Computed values

Crystal & Symmetry & Case & Method & Result & experiment \\
\hline
chromium diantimonide & Pnnm & - & LDA & density of electronic states g(E) within roughly 0.2 eV on either side of the Fermi level 0.592 states/eV per atom; near-EF spin polarization -90.23 %; highest spin moment of any atom 1.980 μ_B & ordered moment = 1.94 μB (marcasite, for Cr, neutron diffraction) \\
Al2GaInZn2O8 & C2/m & - & PBEsol & ρ_calc 5.628 g/cm3; average nearest-neighbor distance 1.955 Å; a 10.18 Å; b-axis length 5.826 Å; unit-cell parameter c 5.993 Å; angle between the a and c axes of the conventional cell 124.3 degrees & - \\
rock-salt KCl & Fm-3m & (110) surface, 11.0 Å film & HSE06@PBE & ionization potential (IP) 6.78 eV & KCl (Fm-3m): ionisation energy = 8.6 eV (slow-electron absorption) \\
Hf2Ag & I4/mmm & - & PBEsol & a 3.182 Å; unit-cell parameter c 11.82 Å; ρ_calc 12.90 g/cm3; average nearest-neighbor distance 2.972 Å; minimum nearest-neighbour distance 2.972 Å & - \\
AlGa2N3 & Cmc21 & - & PBE & atomic volume 11.4 Å³/atom & - \\
HfGeSiN4 & P21/m & - & HSE06@PBE & calculated electronic band gap 3.42 eV & - \\
α-LiAlO2 & R-3m & (11-20) surface, 5.6 Å film & PBEsol & ionization potential (IP) 5.94 eV & - \\
ZnCdMg2S2O2 & Pm & N_O (next to 2 Mg), with 12.5% nitrogen & HSE06@PBE & calculated largest energy gap near the Fermi level 1.413 eV; calculated E_LUMO − E_HOMO 1.413 eV; net spin magnetization integrated over the cell 1 μ_B; highest spin moment of any atom 0.244 μ_B & - \\
CuSc & Cmcm & (010) surface, 4.9 Å film & PET-OMAD-S (machine-learned potential) & γ_surf 1.09 J m-2 & - \\
InScN2 & I41/amd & Cd_In, with 25% cadmium & PBEsol & a 4.564 Å; unit-cell parameter c 9.189 Å; average nearest-neighbor distance at the 6-coordinate dopant site 2.356 Å; lattice volume change on a per-atom basis 0.360 % & - \\
PbSi3Ge4 & P-43m & - & PET-OMAD-S (machine-learned potential) & GH 30.30 GPa; E_VRH 78.87 GPa; Γ-point frequency of the computational cell's topmost phonon branch 371.2 cm⁻¹; energy of mixing ΔE_mix (reference states: SiGe and PbGe, both in space group F-43m) 61.10 meV/atom & - \\
B2 ZnTi & Pm-3m & - & PBEsol & enthalpy of formation -0.21 eV/atom & - \\
SnPtMgLi & F-43m & Zn_Mg, site fraction 1/8 & r2SCAN & density of electronic states g(E) within roughly 0.4 eV on either side of the Fermi level 0.239 states/eV per atom & - \\
BiSbS3 & R3m & - & PBE+D3(BJ) & a 3.944 Å; unit-cell parameter c 27.25 Å; ρ_calc 5.794 g/cm3; average nearest-neighbor distance 2.734 Å; mean interlayer spacing ⟨d⟩ 9.082 Å & - \\
TiBaTe3 & P63/mmc & - & MACE-MPA-0 (machine-learned potential) & atomic volume 31.8 Å³/atom & - \\
TiHf3C2N2 & P4mm & (1 1 0) surface plane, t_film = 11.4 Å & PBE & average nearest-neighbor distance 2.168 Å; separation of the film's two opposite outermost atomic planes 9.318 Å; minimum nearest-neighbour distance 2.023 Å & - \\
ZrHfN2 & P-6m2 & - & PBE & C33 528.9 GPa; C44 112.0 GPa; Voigt-Reuss-Hill Poisson ratio ν_VRH 0.253; aggregate compressional wave velocity VP 6.629 km/s; S-wave velocity of the polycrystalline material 3.813 km/s; Debye temperature (elastic) 552.0 K & - \\
VB2 & - & (11-20) film, about 8 Å thick, with Cr for the outermost V & PBE & E_vac − EF 5.57 eV & - \\
Cu2NF & P-4m2 & V_Cu^{0}, 32-atom supercell & r2SCAN & density of electronic states g(E) within roughly 0.4 eV on either side of the Fermi level 0.367 states/eV per atom & - \\
Nb2CN & Imm2 & (100) surface, 4.5 Å film & r2SCAN & E_vac − EF 3.96 eV & - \\
zirconium(IV) telluride & P-3m1 & isolated sheet, thickness of 2 layers & WC & E_vac − EF 4.96 eV & - \\
InSc2N3 & Immm & Pb_Sc, site fraction 1/10 & PBEsol & substitutional energy 7.13 eV & - \\
wurtzite AlP & P63mc & (10-10) surface, 6.7 Å film & MACE-MPA-0 (machine-learned potential) & γ_surf 0.74 J m-2 & - \\
β-gallium sesquiselenide & - & V_Se^{0} (site 2 of 3), 30-atom supercell & AM05 & calculated largest energy gap near the Fermi level 1.272 eV; calculated E_LUMO − E_HOMO 1.272 eV & undoped Ga2Se3 (β, Cc): band gap = 1.98 eV (300 K, electrical) \\